Computed values

crystal & symmetry & case & method & remark & computed bandgap energy [eV] & measured \\
\hline
ordered Ge0.5SiSn0.5C(010) slab & Cm & slab thickness = 3.5 Å & PBEsol & - & 1.22 & - \\
yttrium aluminum nitride YAl3N4 & Cmmm & - & PBEsol0 & - & 3.56 & - \\
Ni & Fm-3m & (001) surface, 14.1 Å film & PBE & - & 0.00 & bulk Ni (Fm-3m): band gap 0 eV (a metal, no gap) \\
rutile-type ZrO2(100) slab & P4_2/mnm & slab thickness = 4.9 Å & HSE06@PBE & - & 6.03 & bulk ZrO2 (phase not stated): band gap 5.8 eV \\
ordered Ga0.8Al0.2P(100) slab & Imm2 & slab thickness = 5.8 Å & r²SCAN & - & 0.73 & - \\
zinc-blende GaP & F-43m & (110) surface, 11.7 Å film & PBE0@PBE & - & 2.50 & bulk GaP (cubic, F-43m): band gap 2.26 eV (300 K) \\
TiCoSi & Pnma & (001) surface, 13.8 Å film & r²SCAN & - & 0.00 & - \\
CdHgSTe & R3m & (11-20) surface, 8.7 Å film & LDA & - & 1.11 & - \\
ZnTiO2Cl2 & Pmm2 & sheet, 1-layer & LDA+U & - & 2.21 & - \\
AlBN2 & - & (11-20) film, t_film ≈ 9 Å, surface ∥ parent {110}_cubic & PBEsol & - & 2.44 & - \\
bismuth arsenide BiAs & R3m & (11-20) face, slab thickness = 16.7 Å & HSE06 & doubtful: the k-points may have missed a band edge, or a crossing of bands & 0.40 & - \\
ordered GaP0.6As0.4(11-20) slab & R3m & slab thickness = 4.0 Å & PBE & - & 1.78 & bulk GaP0.6As0.4 (alloy, F-43m): band gap 2.1 eV (300 K) \\